Simulation summary

formula, symmetry, case, theory, remark, result, measured
AlCe2O6Ru, P4/mmm, under an applied pressure of 5 GPa, PBEsol, -, magnetization M 0.12 μ_B/atom, -
O6Si2Sn, C2, lattice fixed to that of Si2GeO6, PBE, doubtful, hole effective mass (harmonic mean over directions) 2.778 m_e, -
ordered In0.25Ga0.75Se0.75S0.25, P3m1, under uniaxial strain of +1.5% in the [0001] direction, PBE+D3(BJ), -, hole effective mass (harmonic mean over directions) 0.270 m_e, -
ordered FeGa1.5Al1.5, P2/m, -, LDA, doubtful: the gap is so narrow that the bands may be inverted, hole effective mass (harmonic mean over directions) 1.047 m_e, -
Br6K2Os, Fm-3m, -, HSEsol, -, largest local magnetic moment (spin contribution) 1.279 μ_B, -
Li4Ag2Mn2O7, C2, -, PBE+U, -, mean atomic volume 10.6 Å^3/atom, -
Fe2Ni5Rh, Pmmm, -, PBE, -, ρ_calc 9.062 g/cm³; mean nearest-neighbour distance 2.512 Å; a 3.585 Å; unit-cell parameter b 3.630 Å; unit-cell edge length c 7.154 Å; Rh-site bond length averaged over the 12 nearest neighbours 2.566 Å, -
SnSi7C8, P3m1, +6.75% shear strain between [11-20] and [0001], LDA, -, hole effective mass (harmonic mean over directions) 0.619 m_e, -
ordered Sn0.5Ge0.5O2, Pmn2_1, under uniaxial strain of +1% in the [100] direction, revPBE+D3, -, hole effective mass (harmonic mean over directions) 1.550 m_e, -
ordered Ta0.5Nb0.5C, P-6m2, -, PET-OMat-S (machine-learned potential), -, mean atomic volume 11.7 Å^3/atom, -
As2Cd2Sr, P-3m1, "+2.4% (0001) biaxial strain, out-of-plane dimension fixed", PET-MAD-S 1.6 (machine-learned potential), -, lowest zone-centre optic mode frequency (negative when imaginary) 58.51 cm-1, -
BaMnO3, P6_3mc, "(0001) biaxial strain, ε = +1.5%", PBEsol, -, largest local magnetic moment (spin contribution) 2.697 μ_B; strain energy 3.049 meV/atom; average of the two in-plane principal stresses (tension taken as positive) 2.747 GPa, "unstrained BaMnO3 (hexagonal, P63/mmc): ordered moment = 3 μB (for Mn, 1.8 K)"
ordered Ga0.25Al0.75N, P-4m2, "-3.6% (110) biaxial strain, out-of-plane dimension fixed", PBEsol, -, electron effective mass m* 0.37 m_e, -
ordered Hf1.5Zr1.5N2, Cm, -, PBEsol, -, minimum first-shell distance around Zr 2.276 Å; longest Zr bond length in the first coordination shell 2.297 Å, -
P2S6Zr, Fdd2, "(100) biaxial strain, ε = +2.4%", PBEsol, -, longest Zr bond length in the first coordination shell 2.575 Å; lattice strain perpendicular to the (100) planes -2.385 %, -
O3Tc, Pm-3m, -, PBE, -, ρ_calc 4.583 g/cm³; a 3.753 Å; Tc-site bond length averaged over the 6 nearest neighbours 1.877 Å, -
MoSe2, -, "free-standing 2D crystal, +1% in-plane biaxial strain", revPBE, -, E_vac − E_VBM 5.40 eV, -
HfZrO4, I41/a, -, WC, -, calculated band gap 4.21 eV, -
HfO6RuSr2, P4/mmm, -, PBEsol, not the ground state, ρ_calc 7.107 g/cm³; mean nearest-neighbour distance 2.148 Å; a 4.005 Å; unit-cell edge length c 8.023 Å; Ru-site bond length averaged over the 6 nearest neighbours 1.990 Å, -
IScSe2Sn, I-4m2, under uniaxial strain of +2% in the [001] direction, r2SCAN, -, calculated band gap 0.90 eV, -
CdHgTe3Zn, P3m1, -, r2SCAN, -, mean atomic volume 33.1 Å^3/atom, -
YScInN3, C2/m, C2/m order with 71% unlike pairs, SevenNet-0 (machine-learned potential), -, mean atomic volume 13.2 Å^3/atom, -
NbVSiGe, Pmmm, -, PET-MAD-S 1.6 (machine-learned potential), -, formation energy -0.15 eV/atom, -
MoN3W2, P-62c, "+2% (11-20) biaxial strain, out-of-plane dimension fixed", PET-MAD-S 1.6 (machine-learned potential), doubtful, strain energy 18.68 meV/atom; average of the two in-plane principal stresses (tension taken as positive) 14.22 GPa, -
ordered Sn0.125Si0.875, Amm2, "(001) biaxial strain, ε = -2%", CHGNet 0.3.0 (machine-learned potential), -, lowest zone-centre optic mode frequency (negative when imaginary) 43.71 cm-1, -
cubic NSc, -, "(001) biaxial strain, ε = +1.2%", PBE, -, mean atomic volume 11.6 Å^3/atom, unstrained NSc (Fm-3m): volume = 11.39 Å³/atom (diffraction)
CMo2N3Ti2, R3m, -, PET-OMAD-S (machine-learned potential), -, "C44 184.3 GPa; Poisson's ratio (Voigt–Reuss–Hill average) 0.294; polycrystalline longitudinal sound velocity 7.975 km s⁻¹; speed of sound (shear waves, polycrystal) 4.311 km s⁻¹; Debye temperature from elastic wave velocities 671.7 K", -
NiRhRu, I4mm, -, PBEsol, -, mean atomic volume 12.5 Å^3/atom, -
ordered Mg0.5Zn0.5O, Pmn2_1, "(001) biaxial strain, ε = +1.6%", PBEsol, -, calculated band gap 1.73 eV, "Mg0.5Zn0.5O (alloy, P63mc): band gap = 4.5 eV (film)"
Al2NP, P3m1, "(10-10) biaxial strain, ε = +1.2%", PBEsol, -, calculated band gap 0.00 eV, -
N3NbTa5, Cm, "(001) biaxial strain, ε = -1%", LDA, -, "near-Fermi-level density of states (DOS, window half-width ≈ 0.2 eV) 0.347 states/eV per atom; strain energy 4.195 meV/atom; average of the two in-plane principal stresses (tension taken as positive) -5.447 GPa", -
Ruddlesden-Popper Sr2SnO4, I4/mmm, +2.4% biaxial strain in the (100) plane, SevenNet-0 (machine-learned potential), -, mean atomic volume 15.9 Å^3/atom, -